Simulation summary

When BiPO4 (Cmcm) (at 6 GPa) is calculated with PBE0, the computed smallest direct gap is 6.398 eV. When SrMg₅P₄ (P3̄m1) is calculated with B3PW91, the computed smallest direct gap is 3.075 eV. We ran HSE06 on Ag₂ZnSiTe₄ (I4̄) and found that its computed smallest direct gap is 1.559 eV and its hole mass (harmonic mean over directions) is 0.274 m_e. In experiments on CrSi2 (P6222), the smallest direct gap is 0.67 eV (optical absorption). We ran PBE0-1/3 on C40 CrSi₂ (P6₂22) and found that its computed smallest direct gap is 2.986 eV. When Ga2ZnSnN4 (Pm) is calculated with r²SCAN, the computed smallest direct gap is 0.606 eV. As measured, Cd0.2Zn0.8Se (alloy, zincblende, F-43m) has a band gap of 2.37 eV (film, 300 K, spectroscopic ellipsometry). We ran LDA on CdZn4Se5 (R3m) (on the lattice of CdZn4S5) and found that its computed smallest direct gap is 1.079 eV. When AlB₂N₃ (Imm2) (at 6 GPa) is calculated with HSE06, the computed smallest direct gap is 4.790 eV. When ordered Sc₀.₂₅Ga₀.₂₅Al₀.₅N (Cmmm) is calculated with r2SCANh, the computed smallest direct gap is 3.509 eV. When Ca₂AlTaO₆ (R3̄) is calculated with HSE06, the computed smallest direct gap is 5.928 eV. We ran SCAN0 on Sc₂InAl₃N₆ (P3̄m1) (-0.8% biaxial strain in the (0001) plane) and found that its computed smallest direct gap is 4.218 eV, its energy relative to the unstrained cell is 2.593 meV/atom and its mean in-plane stress, positive in tension is -5.041 GPa. We ran HSE06 on MgS (R3m) (on the lattice of MgSe) and found that its computed smallest direct gap is 3.800 eV. We ran optB88-vdW on Sn₅CdSe₆ (C2/m) (remark: doubtful: the gap is so narrow that the bands may be crossed or inverted) and found that its computed smallest direct gap is 0.200 eV. We ran HSE06 on K₂PbGeBr₆ (R3) (at 3 GPa) and found that its computed smallest direct gap is 2.471 eV. We ran HSE06 on ZnSnSeO₆ (P312) (on the lattice of CdSnSeO6) and found that its computed smallest direct gap is 2.695 eV. When ZrGeO₄ (Cmmm) (at 6 GPa) is calculated with rSCAN, the computed smallest direct gap is 2.055 eV. Experiment gives unstrained Ga0.25Al0.75As (alloy, F-43m) a smallest direct gap of 2.42 eV (300 K, Schottky barrier photoresponse). When ordered Ga₀.₂₅Al₀.₇₅As (P3m1) (on the lattice of InAl3As4) is calculated with HSE06, the computed smallest direct gap is 1.607 eV.